First-principles data

| Crystal | Symmetry | Case | Functional | Volume [Å³/atom] | experiment |
|---|---|---|---|---|---|
| CoNi3Ga4Ge4 | I-42m | -1.2% uniaxial strain along [110] | DFT-r2SCAN | 14 | - |
| lithium vanadium oxide LiVO2 | P63/mmc, #194 | - | LDA+U | 8 | - |
| magnesium mercury cadmium sulfide MgHg2Cd2S5 | Imm2, #44 | - | DFT-r2SCAN | 25 | - |
| calcium barium titanium oxide CaBaTi2O6 | Amm2, #38 | - | DFT-PBEsol | 12 | - |
| chalcopyrite AgGaSe2 | I-42d | - | DFT-r2SCAN | 25 | volume = 24.26 Å³/atom (diffraction) |
| MgZn5Se4Te2 | P31m, #157 | - | DFT-PBEsol | 25 | - |
| cadmium zinc selenide CdZnSe2 | R3m, #160 | under biaxial strain of +2% in the (0001) plane | DFT-HSE06 | 27 | - |
| ScGeTe3 | P-31m, #162 | - | HSE06+D3(BJ) | 29 | - |
| ZnTe | F-43m | -1% biaxial strain in the (001) plane | PET-MAD-S 1.6 (machine-learned potential) | 28 | unstrained ZnTe (F-43m): volume = 28.08 Å³/atom (diffraction) |
| B1 InAs | - | -3% [110] uniaxial strain | DFT-PBEsol | 22 | unstrained InAs (F-43m): volume = 27.79 Å³/atom (diffraction) |
| YZn3 | Pm-3m | - | TM | 19 | YZn3 (Pnma): volume = 18.62 Å³/atom (diffraction) |
| Mg-Zn-Al compound Mg4ZnAl | I422, #97 | - | DFT-r2SCAN | 20 | - |
| CdGa2Te2Se2 | C2, #5 | - | DFT-r2SCAN | 29 | - |
| zinc nitride ZnN2 | C2/m, #12 | - | DFT-PBEsol | 13 | - |
| Sn2Pt2S6TeSe | Cm, #8 | - | rVV10 | 23 | - |
| ZnSb2S | R3m, #160 | - | PET-MAD-S 1.6+D3(BJ) (machine-learned potential) | 27 | - |